Calculated properties

| Formula | Space group | Case | Method | Remark | ΔHf [eV/atom] | measured |
|---|---|---|---|---|---|---|
| CNNbTa | Cm | Cm ordering, 62% unlike pairs | PET-OMat-S (machine-learned potential) | - | -0.76 | - |
| Al2Ga3PSb4 | Imm2 | - | PET-OMAD-S (machine-learned potential) | - | -0.16 | - |
| Ta-Ni-Zn compound Ta3Ni2Zn | Fd-3m | - | PBE | - | -0.11 | - |
| ZrPtSi (zirconium platinum silicide) | F-43m | - | PET-OMat-S+D3(BJ) (machine-learned potential) | - | -1.02 | - |
| PtNiGe (platinum nickel germanide) | Pm | - | PBEsol | doubtful: it includes the strain energy of another functional's geometry | -0.31 | - |
| HfTiTaN3 (hafnium titanium tantalum nitride) | P3m1 | - | r2SCAN | doubtful: it includes the strain energy of another functional's geometry | -1.66 | - |
| Ge2CO6 | C222 | - | MACE-MPA-0+D3(BJ) (machine-learned potential) | - | -1.42 | - |
| Li4HgGeO4 | C2/m | - | SevenNet-0 (machine-learned potential) | - | -1.36 | - |
| VMoN2 (vanadium molybdenum nitride) | P63/mmc | - | PBE | - | -0.79 | - |
| C4PbSi3 | P-43m | - | r2SCAN | doubtful: it includes the strain energy of another functional's geometry | 0.23 | - |
| rhombohedral LaGaO3 | R-3c | started as R-3c | revPBE | doubtful: it includes the strain energy of another functional's geometry | -2.49 | - |
| ScZn3B (scandium zinc boride) | Pm-3m | - | PET-MAD-S 1.6 (machine-learned potential) | - | 0.14 | - |
| ZrS2 | I41/amd | - | PBEsol | - | -1.49 | ZrS2 (P-3m1): formation enthalpy -573 kJ/mol (powder, assessed value from the OECD NEA thermochemical review) |
| NbWTe4 (niobium tungsten telluride) | P-6m2 | - | PBE | doubtful: it includes the strain energy of another functional's geometry | -0.25 | - |
| Zr2NbGe6 (zirconium niobium germanide) | C222 | - | PBE | - | -0.48 | - |
| GePt2Ru2Si3 | Pm | - | WC | doubtful: it includes the strain energy of another functional's geometry | -0.63 | - |
| ordered Ge2.5Sn0.5N4 | I-4 | - | SevenNet-l3i5+D3(BJ) (machine-learned potential) | - | -0.08 | - |
| Fe-Co-Ni compound Fe4CoNi3 | I4/mmm | - | PET-OMat-S (machine-learned potential) | - | -0.03 | - |
| Cu3FeSi4 (copper iron silicide) | R3 | - | PET-OMat-S (machine-learned potential) | - | 0.05 | - |
| O2PbSeTi | Pmm2 | - | rev-vdW-DF2 | - | -1.81 | - |
| C3Hf2NZr2 | R-3m | - | r2SCAN | doubtful: it includes the strain energy of another functional's geometry | -1.39 | - |
| ScInGa2S6 (scandium indium gallium sulfide) | P-3m1 | - | revTPSS | doubtful: it includes the strain energy of another functional's geometry | -0.84 | - |
| Bi5SbSe4Te5 | Cm | - | PBE+D3(BJ) | - | -0.27 | - |
| Ca4ZnO5 (calcium zinc oxide) | I4/mmm | - | MACE-MPA-0 (machine-learned potential) | - | -2.73 | - |